DFT results

According to DFT-PBE, MnFeAlSb (P21) (-1.5% uniaxial strain along [001]) has a density of states within about 0.2 eV of the Fermi level of 0.777 states/eV per atom, a spin polarisation near the Fermi level of -57.87 %, a largest spin moment on one atom of 2.333 μB, an energy relative to the unstrained cell of 1.728 meV/atom and a uniaxial stress, positive in tension of -2.490 GPa. At the CHGNet 0.3.0 (machine-learned potential) level, VMoN2 (P-3m1) (-3% biaxial strain in the (0001) plane) (remark: without LO-TO splitting) shows a highest zone-center phonon frequency of 592 cm-1. According to DFT-PBE, Mg$_{2}$ZrSnO$_{6}$ (P4/mmm) has a lowest optical phonon at the zone centre (negative if imaginary) of -248.8 cm⁻¹. According to DFT-r2SCAN, PdPtNi$_{2}$Si$_{4}$ (Pm) (+4.5% axial strain in the [010] direction) has a volume of 13.7 Å³/atom. According to PBE+D3(BJ), InS (P6$_{3}$/mmc) (initial space group P63/mmc) has a lattice constant a of 3.869 Å, a lattice constant c of 16.12 Å, a density of 4.668 g/cm³, a mean distance to the nearest neighbour of 2.528 Å and a shortest distance from In to another atom of 2.528 Å. Measurements on InS (Pnnm) find a density of 5.18 g/cm³. According to MACE-MPA-0 (machine-learned potential), GaP (P6$_{3}$mc) (constrained to the GaAs lattice) (remark: without LO-TO splitting) has a highest zone-center phonon frequency of 305 cm-1. When unstrained GaP (F-43m) is measured, the highest zone-centre phonon is 366 cm⁻¹ (300 K, infrared reflectivity). According to MACE-MPA-0 (machine-learned potential), Ga$_{3}$InSb$_{4}$ (Cm) has a shear modulus (Hill average) of 23.98 GPa and a Young's modulus (Hill average) of 61.40 GPa. At the SevenNet-l3i5 (machine-learned potential) level, WN (P63mc) (remark: without LO-TO splitting) shows a highest zone-center phonon frequency of 701 cm-1.